Simulation summary

alpha-Sn in Fd-3m by r2SCANh -> elastic constant C33 71.6 GPa, elastic constant C44 35.1 GPa, elastic constant C66 35.1 GPa; vs observed: C44 = 36.2 GPa (gray tin, 300 K)
BeAl2O4 in Pnma by optB86b-vdW -> isotropic shear modulus 153 GPa, isotropic Young's modulus 373 GPa, isotropic Poisson's ratio 0.220, elastic constant C11 416 GPa, elastic constant C12 118 GPa, elastic constant C13 104 GPa; vs observed: shear modulus = 160 GPa (chrysoberyl, single crystal, 298 K, isotropic average), Young's modulus = 446 GPa, Poisson's ratio = 0.3
cubic Laves phase YIr2 by HSE06 -> energy of formation -0.89 eV/atom; vs observed: formation enthalpy = -178.2 kJ/mol (powder, direct synthesis calorimetry at 1473 K)
monoclinic CaTe2O5 in P21/c, #14 by B3LYP -> calculated band gap 5.35 eV
trigonal Bi4GeTe7 in P-3m1, #164 by rVV10 -> energy of formation -0.20 eV/atom; vs observed: formation enthalpy = -231.7 kJ/mol (powder, 298 K, EMF of concentration cells)
cubic MnV2O4 in Fd-3m, #227 by r2SCAN+rVV10 -> elastic constant C33 219 GPa, elastic constant C44 64.3 GPa, elastic constant C66 64.3 GPa
elpasolite caesium silver bismuth chloride by PBE0 -> lattice constant a 10.898 Å; vs observed: a = 10.777 Å (double perovskite)
rutile magnesium difluoride by BLYP -> lattice constant a 4.719 Å, lattice constant c 3.100 Å; vs observed: a = 4.621, c = 3.052 Å (rutile)
monoclinic BaIn2O4 in P21/c, #14 by vdW-DF2 -> energy of formation -2.08 eV/atom
ZnAs in Pbca by PBE0 -> energy of formation -0.21 eV/atom
bismuthinite (Bi2S3) in Pnma by r2SCAN+D4 -> elastic constant C33 65.6 GPa, elastic constant C44 32.6 GPa, elastic constant C66 5.5 GPa
orthorhombic bismuth orthotantalate (BiTaO4) in Pnna, #52, on the r2SCAN structure by r2SCANh -> calculated band gap 4.32 eV; vs observed: BiTaO4 (P-1): band gap = 2.77 eV (powder, UV-visible diffuse reflectance)